La2 Mg1 O6 Sn1 (P4/mmm, no. 123) / GGA-PBEsol / volume 13 Å³/atom
Hf1 Mo1 Si4 Ti2 (Pmmm, no. 47) / r²SCAN / density 6.622 g/cm³ / mean distance to the nearest neighbour 2.584 Å / lattice constant a 3.595 Å / lattice constant b 4.471 Å / lattice constant c 7.528 Å / mean distance from the Mo site to its 12 nearest neighbours 2.775 Å
B2 ScRu / GGA-PBE / volume 17 Å³/atom; vs experimental value: volume 16.43 Å³/atom (diffraction)
Al1 Au1 Cl1 N1 (R3m, no. 160) / vdW-DF-cx / density of states within about 0.2 eV of the Fermi level 0.531 states/eV per atom / mean Fermi velocity 2.225 10⁵ m/s
Bi1 Cl6 Cs2 In1 (P4/mmm, no. 123) / PW91 (remark: doubtful) / density of states within about 0.2 eV of the Fermi level 0.168 states/eV per atom
B2 TiRu (Pm-3m, no. 221) / r²SCAN / density of states within about 0.2 eV of the Fermi level 0.222 states/eV per atom / mean Fermi velocity 7.463 10⁵ m/s / shear modulus (Hill average) 118.8 GPa / Young's modulus (Hill average) 304.2 GPa / elastic constant C11 456.5 GPa / elastic constant C12 117.8 GPa
Ge1 Pd3 Si2 Ti3 (P-62m, no. 189) / GGA-PBE / volume 15 Å³/atom
In2 P1 Te1 (Imma, no. 74) / MACE-MPA-0 (machine-learned potential) / volume 29 Å³/atom
Mg2 O3 Zn1 (I4/mmm, no. 139), +1.5% biaxial strain in the (001) plane, other dimensions held / WC / calculated band gap 2.3 eV
N3 Ru2 Ta4 (C2/m, no. 12), -0.75% biaxial strain in the (001) plane / r²SCAN / longest distance from Ru to its first shell of neighbours 2.207 Å / strain normal to the (001) plane 0.805 %
Al2PSb (R3m) / revPBE (remark: doubtful: the differences between the cells may be largely numerical noise or rounding) / hole mass (harmonic mean over directions) 0.224 m_e
L12 Pd3Au / revPBE / density of states within about 0.2 eV of the Fermi level 1.271 states/eV per atom / mean Fermi velocity 2.815 10⁵ m/s
Bi1 Ni2 Y5 (I4/mcm, no. 140), -1.2% biaxial strain in the (001) plane / PET-OMAD-S (machine-learned potential) / volume 24 Å³/atom
Co1 Fe1 Ni1 Pt1 (Pmmm, no. 47) / GGA-PBE / net moment 1.4 μB/atom; vs experimental value: Fe0.25Co0.25Ni0.25Pt0.25 (alloy, Fm-3m): saturation moment per atom 1.464 μB (magnetization isotherm at 50 K)
Mg1 O2 Sn1 (P4mm, no. 99) / r2SCAN+D3(BJ) / calculated smallest direct gap 2.479 eV
Co1 Nb1 O4 (C2/m, no. 12) / PBE+U / net moment 0.0 μB/atom